r2SCAN run on ordered HgSe₀.₅Te₀.₅(1 0 0) slab (space group #115), film 15.7 angstroms in thickness finished: calculated energy gap = 0.26 eV
BEEF-vdW run on MgPd₅Zn₂(1 0 0) slab (space group #139), film 4.1 angstroms in thickness finished: calculated energy gap = 0.00 eV
HISS run on MgF₂ (magnesium fluoride), (110)-oriented film, about 10 Å thick, with chlorine in place of the outermost fluorine finished: calculated energy gap = 4.97 eV
PBEsol run on CuAuAl₂Se₄ (space group #82) finished: calculated energy gap = 0.54 eV
HSE06 run on YSc₄(1 1 0) slab (space group #87), film 15.5 angstroms in thickness finished: calculated energy gap = 0.00 eV
HSE06 run on FrSnTe₃(0 0 1) slab (space group #2), film 7.1 angstroms in thickness finished: calculated energy gap = 0.72 eV
HISS run on ordered Mg₀.₅Zn₀.₅SiO₃(0 0 1) slab (space group #15), film 7.4 angstroms in thickness finished: calculated energy gap = 5.25 eV
LDA run on Mg2HfO4 (space group C2/m), (110) surface, 12.6 Å film finished: calculated energy gap = 3.10 eV
HSE06+D3 run on HfTe₅ (hafnium pentatelluride) (space group #8) finished: calculated energy gap = 0.63 eV; vs measured: HfTe5 (Cmcm): band gap 0.03 eV (single crystal, Arrhenius fit of resistivity)
mBEEF run on Nb₂CuAl₃(10-10) slab (space group #194), film 13.3 angstroms in thickness finished: calculated energy gap = 0.00 eV
r2SCAN run on ordered RbKAgAs₀.₂₅P₀.₇₅ (space group #8) finished: calculated energy gap = 1.46 eV
r2SCAN+SOC run on NbW3Mo2 (space group P4/mmm) finished: calculated energy gap = 0.00 eV
M11-L run on Cu7Ag (space group P-6m2) finished: calculated energy gap = 0.00 eV
evGW0@r2SCAN run on IrRh₃P₈ (space group #1) finished: calculated energy gap = 1.06 eV
HSE06 run on HfTi₂Ga₂(1 0 0) slab (space group #127), film 14.4 angstroms in thickness finished: calculated energy gap = 0.00 eV
HSE06 run on TiSnS₃Se(1 1 0) slab (space group #44), film 10.1 angstroms in thickness finished: calculated energy gap = 1.35 eV